Computed values

Compound & Space group & System & Method & Result & measured \\
\hline
B$_{2}$Ba$_{2}$O$_{6}$Sr & C2/m & - & DFT-PBEsol & compression modulus 82 GPa & - \\
AISe & R3m & - & DFT-r2SCAN & volume 28.3 A^3/atom & AgInSe2 (I-42d): volume 27.00 Å³/atom (diffraction) \\
SrScIr4 & F-43m & on the lattice of SrYIr4 & DFT-PBEsol & mean distance to the closest neighbouring atom 2.822 angstrom; average nearest-neighbor distance at the 16-coordinate Sc site 3.169 angstrom & - \\
tin(IV) oxide & Ibam & - & r2SCAN+D3(BJ)-ATM & frequency of the highest optical mode at Γ in the computed cell 890.4 1/cm & - \\